orthorhombic GeSiO₄ (C222₁, no. 20) (+2% strain along the [001] axis, no transverse cell relaxation) was studied in HSE06@PBE, where its calculated bandgap energy equals 6.32 eV.

Within HSE06@PBE, a sheet of SnGeBi4Te8 is found to have a calculated bandgap energy of 0.54 eV.

Within PET-OMat-S (machine-learned potential), cubic lithium iodide is found to have a volume of 27.2 Å3/atom. As measured, it has a volume of 27.00 Å³/atom (diffraction).

Within PET-OMat-S (machine-learned potential), HfTaNb2N4 (P-6m2) (P-6m2 order with 20% unlike pairs) is found to have a shear modulus (VRH average) of 162.3 GPa, a VRH Young's modulus of 415.6 GPa, a C11 of 536.7 GPa, a C12 of 207.0 GPa, a C13 of 195.0 GPa and a C33 of 569.3 GPa.

trigonal GaIn₅Te₂Se₄ (P3m1, no. 156) (+3.6% (0001) biaxial strain, out-of-plane dimension fixed) was studied in PBE+D3(BJ), where its mean NN distance equals 2.735 Å, its min. Ga–1NN distance equals 2.634 Å and its distance from gallium to the furthest atom in its first coordination sphere equals 2.661 Å.

moissanite-6H (silicon carbide) (+2.4% (112̄0) biaxial strain, out-of-plane dimension fixed) was studied in PBE0@PBE, where its calculated bandgap energy equals 3.41 eV. Experimentally, unstrained SiC (6H, P63mc) has a band gap of 2.9 eV (300 K, indirect).

Within SevenNet-l3i5 (machine-learned potential), tetragonal LuSiGeNbO₈ (I4̄m2, no. 119) (remark: without LO-TO splitting) is found to have a top zone-centre optical mode of 987 cm⁻¹.

tetragonal ZnMn₆GeC₂ (P4/mmm, no. 123) (uniaxially strained by +1.5% along [001]) was studied in DFT (LDA), where its average strain perpendicular to the loading direction equals -0.258 %.

monoclinic Ge₃S₂Se₂Te₂ (C2/m, no. 12) was studied in rev-vdW-DF2, where its near-Fermi-level density of states (DOS, window half-width ≈ 0.2 eV) equals 0.445 states/eV per atom.

hexagonal Cd₂SSe (P6̄m2, no. 187) (under biaxial strain of -1.2% in the (0001) plane) was studied in DFT (r2SCAN), where its lowest ω_opt(Γ) (< 0 if imaginary) equals 61.42 cm⁻¹.

orthorhombic SnTiPb₂O₆ (Pmm2, no. 25) was studied in DFT-PBE, where its conduction-band effective mass equals 0.60 m0.

Within PET-OMAD-S (machine-learned potential), cubic tungsten disilicide (Fm3̄m, no. 225) is found to have a relative total energy (P6222 phase taken as zero) of 763.0 meV per atom.

Sr2MgBiO6 (Fm-3m) was studied in DFT (r2SCAN), where its B_0 equals 119 GPa.

hexagonal AlGaW₄C₂ (P6̄m2, no. 187) (uniaxially strained by -1% along [0001]) was studied in DFT (LDA), where its near-Fermi-level density of states (DOS, window half-width ≈ 0.2 eV) equals 0.529 states/eV per atom.

trigonal Ga₂BiN₃ (P3m1, no. 156) was studied in DFT-PBE, where its lowest ω_opt(Γ) (< 0 if imaginary) equals 30.86 cm⁻¹.

rhombohedral barium hexafluoroplatinate (R3̄, no. 148) was studied in HSE06@PBE, where its calculated bandgap energy equals 4.76 eV.

hexagonal GaNiLi (P6̄2m, no. 189) was studied in PET-OMat-S (machine-learned potential), where its volume equals 12.8 Å3/atom.

tetragonal PbGeSi₁₄ (P4̄2m, no. 111) was studied in GFN1-xTB (tight binding), where its volume equals 23.1 Å3/atom.

Within PET-MAD-S 1.6 (machine-learned potential), Mg2SSe (P3m1) is found to have an E_f of -1.57 eV/atom.

Within DFT-PBEsol, orthorhombic Sn₂Hg₄S₄TeSe (Amm2, no. 38) (remark: doubtful: it includes the strain energy of another functional's geometry) is found to have an E_f of -0.20 eV/atom.

Co3Cu2 (Immm) (+1.6% uniaxial strain along [100]) was studied in MACE-MPA-0 (machine-learned potential), where its strain energy E_s equals 1.728 meV per atom and its uniaxial stress σ (positive in tension) equals 2.962 GPa.

cubic MoNb (Pm3̄m, no. 221) was studied in PET-OMat-S (machine-learned potential), where its E_f equals -0.09 eV/atom.

Within DFT (r2SCAN), tetragonal copper mercury iodide (under biaxial strain of -2.4% in the (100) plane) is found to have a volume of 32.7 Å3/atom. As measured, unstrained Cu2HgI4 (I-42m) has a volume of 32.45 Å³/atom (diffraction).

Within DFT-PBE, TiWO5 (I4mm) (at 5 GPa) is found to have a relative volume change of -3.767 %.